DFT results

crystal, symmetry, case, theory, remark, result, expt.
Co2MnZn4, R-3m, -, DFT-HSE06, -, "near-Fermi-level density of states (DOS, window half-width ≈ 0.2 eV) 0.232 states/eV per atom; spin polarisation in the vicinity of the Fermi level -8.92 %; maximum local spin moment 4.147 μ_B", -
CGeSn2, P63mc, -, DFT-HSE06, -, volume 22 A^3/atom, -
TlCuTe, P4/nmm, -, DFT (LDA), doubtful: it relaxed to a cell whose proportions differ from the given one's by over 8%, volume 23 A^3/atom, -
PtTa, P4/nmm, -, SCAN, doubtful: it includes the strain energy of another functional's geometry, E_form -0.8 eV per atom, -
O4ScV, P2/c, -, PET-OMAD-S (machine-learned potential), -, volume 10 A^3/atom, O4ScV (I41/amd): volume = 11.72 Å³/atom (diffraction)
AgCuMo8, P-1, -, DFT-PBEsol, -, B0 241 GPa, -
ordered Zr0.5Ti0.5As, P63mc, -, DFT-HSE06, -, "near-Fermi-level density of states (DOS, window half-width ≈ 0.2 eV) 0.277 states/eV per atom", -
ScNbO4, C2/m, +0.8% biaxial strain in the (001) plane, DFT-HSE06, -, maximum first-shell Nb–neighbour separation r_max 2.296 angstrom; lattice strain perpendicular to the (001) planes -0.487 %, -
BaAu2SnTe4, I222, -, GAM, doubtful: it relaxed to a cell whose proportions differ from the given one's by over 8%, transverse elastic wave velocity in the polycrystal 0.967 km/s; θD from the mean sound velocity 94.31 K, -
ordered Ta1.5Nb0.5HfC3, P3m1, -, TPSS, -, E_form -0.9 eV per atom, -
Ga2Al3PBi4, R3m, -, r2SCAN+D3(BJ)+SOC, -, E_form 0.0 eV per atom, -
Ag2Ga2ScZr, C2/m, -, r2SCAN+rVV10, -, computed Eg 0.0 eV, -
CuScZnZr, P4mm, -, MACE-MPA-0 (machine-learned potential), without LO-TO splitting, highest phonon wavenumber at q = 0 (without LO–TO splitting) 176 1/cm, -
BeO, Fm-3m, -, GW (G0W0@HSE06), -, computed Eg 11.5 eV, "BeO (wurtzite, P63mc): band gap = 10.6 eV"
PdTa2, P4/nmm, -, HISS+SOC, -, computed Eg 0.0 eV, -
Ag3CuYZn2, Fmm2, -, PET-OMat-S (machine-learned potential), -, transverse elastic wave velocity in the polycrystal 1.596 km/s; θD from the mean sound velocity 206.2 K, -
AgF2H, P63/mmc, -, DFT-r2SCAN, without LO-TO splitting, highest phonon wavenumber at q = 0 (without LO–TO splitting) 2018 1/cm, -
Au2CaIn, Fm-3m, -, DFT-r2SCAN, -, volume 21 A^3/atom, -
Ca4FeN2NiPt2, I4/mmm, (001) in-plane biaxial strain of -0.8%, DFT-r2SCAN, -, lattice strain perpendicular to the (001) planes 0.285 %, -
AlZn3, Cmmm, -, DFT-HSE06, doubtful: it relaxed to a cell whose proportions differ from the given one's by over 8%, "near-Fermi-level density of states (DOS, window half-width ≈ 0.2 eV) 0.262 states/eV per atom; mean carrier speed at the Fermi energy 14.19 10⁵ m/s", -
TaRhNi2, I4/mmm, -, DFT-HSE06, -, mean carrier speed at the Fermi energy 3.921 10⁵ m/s, -
ordered In0.5Ga0.5AsO4, C2, -, DFT-PBEsol, -, polycrystalline shear modulus in the Voigt-Reuss-Hill approximation 13.46 GPa; E_VRH 30.11 GPa; Γ-point frequency of the computational cell's topmost phonon branch 906.8 1/cm; polycrystalline P-wave velocity 2.749 km/s; transverse elastic wave velocity in the polycrystal 1.808 km/s; θD from the mean sound velocity 236.2 K, -
GeRu6Sn2Zr3, Immm, -, r2SCAN-L, -, volume 16 A^3/atom, -
Pd10ZnHg, C2/m, -, r2SCAN+SOC, doubtful: it includes the strain energy of another functional's geometry, E_form -0.2 eV per atom, -
BaO6Pt2Zn, Amm2, -, DFT-PBEsol, doubtful, mean clamped-ion dielectric constant 8.376; mean long-wavelength refractive index 2.894, -
Ag6O6Te, R-3, -, MACE-MPA-0 (machine-learned potential), without LO-TO splitting, highest phonon wavenumber at q = 0 (without LO–TO splitting) 542 1/cm, -
BeHg2MgTe4, I-4, -, DFT-PBEsol, -, lowest optical phonon frequency at Γ (imaginary shown as negative) 28.52 1/cm, -
Ta2W3Mn, R-3m, -, DFT-PBEsol, -, E_form 0.0 eV per atom, -
N3O4Si2Y3, I-4m2, -, DFT-HSE06, -, volume 10 A^3/atom, -
CrMo3TiZr, R3m, -, DFT-HSE06, -, C44 62.01 GPa; Poisson's ratio (Voigt–Reuss–Hill average) 0.353; polycrystalline P-wave velocity 6.102 km/s; transverse elastic wave velocity in the polycrystal 2.906 km/s; θD from the mean sound velocity 382.6 K, -
CCl6Ga4O, R3m, -, r2SCAN+D3(BJ), without LO-TO splitting, highest phonon wavenumber at q = 0 (without LO–TO splitting) 2198 1/cm, -
Cl6Na2PbSn, R3, uniaxial strain ε = -2% along [0001], PBE0, -, computed Eg 5.0 eV, -